Simulation summary

When the Pd-Ni-Sn-In compound PdNi2SnIn6 in Pm is calculated with PBEsol, the atomic volume is 20.6 A^3/atom.
When Ba3SSe2 in P-3m1 is calculated with HSE06, the atomic volume is 35.2 A^3/atom.
Experimentally, unstrained BaZn2As2 (Pnma) has a volume of 23.19 Å³/atom (diffraction). We ran r2SCAN-L on BaZn2As2 in P-3m1 (-2% biaxial strain in the (0001) plane) and found that its atomic volume is 23.4 A^3/atom.
We ran SCAN on the Mo-Co-Al compound MoCo2Al3 in P4/mmm and found that its atomic volume is 12.4 A^3/atom.
When the Co-Zn compound Co3Zn2 in P4/mmm is calculated with r²SCAN, the atomic volume is 11.8 A^3/atom.
When Na2SiSe3 in P21/c is calculated with PBEsol, the atomic volume is 25.6 A^3/atom.
When HgSiSe in P3m1 (at 1 GPa) is calculated with MS-PBEl, the atomic volume is 22.1 A^3/atom.
We ran rev-vdW-DF2 on tin oxide (Sn3O4) in P21/c (-1.5% uniaxial strain along [001]) and found that its atomic volume is 16.7 A^3/atom.
When the Mg-Zr-Pd compound MgZrPd in P-62m is calculated with LDA, the atomic volume is 18.0 A^3/atom.
When RuWO5 in C2/c is calculated with r²SCAN, the atomic volume is 12.3 A^3/atom.
We ran MEAM (force field) on B2 CuZr (+3% uniaxial strain along [111]) and found that its atomic volume is 17.5 A^3/atom.
When the Ru-Cu-Al compound RuCuAl in Imma is calculated with PBEsol, the atomic volume is 12.8 A^3/atom.